Crystal; Symmetry; System; Functional; Calculated band gap [eV]; measured
dhcp Pd; -; +1.6% [11-20] uniaxial strain, lateral dimensions fixed; hybrid DFT (HSE06); 0.00; unstrained Pd (Fm-3m): band gap 0 eV (a metal, no gap)
ordered Cd0.25Zn0.75S; P3m1, no. 156; -; HISS+SOC; 3.18; Cd0.25Zn0.75S (alloy, P63mc): band gap 3.2 eV (film, optical absorption)
ScCo4Au; F-43m; -; DFT (r2SCAN); 0.00; -
BeTe; P-3m1, no. 164; -; B3PW91; 3.04; BeTe (zinc blende, F-43m): band gap 2.8 eV (300 K, indirect, optical reflection)
NbPd2; Cmcm, no. 63; with the lattice vectors of NbNi2; BEEF-vdW; 0.00; -
RbNa2CuO2; I4mm, no. 107; with the lattice vectors of KNa2CuO2; hybrid DFT (HSE06); 3.37; -
CaBi2O6; P-31m, no. 162; -; RS-DDH; 2.98; -
Sc2CF2; R-3m, no. 166; -; mTASK; 1.83; -
α-VIr; -; [100] axis strained uniaxially by -1%; HSEsol; 0.00; -
2H delafossite AuAlO2; -; -; HISS; 2.60; -
SrMgZn4; P6/mmm, no. 191; -; DFT (r2SCAN); 0.00; -
Sc2PC; R-3m, no. 166; with the lattice vectors of Sc2PO; DFT-PBEsol; 0.00; -
NbWRuC; P-6m2, no. 187; -; SCAN; 0.00; -
ordered KLiSe0.75S0.25; I4mm, no. 107; -; HSE06@PBE; 3.72; -
Y2LaInO; P4/mmm, no. 123; -; hybrid DFT (HSE06); 0.00; -
ScRhCoCd; Imm2; -; optB86b-vdW; 0.00; -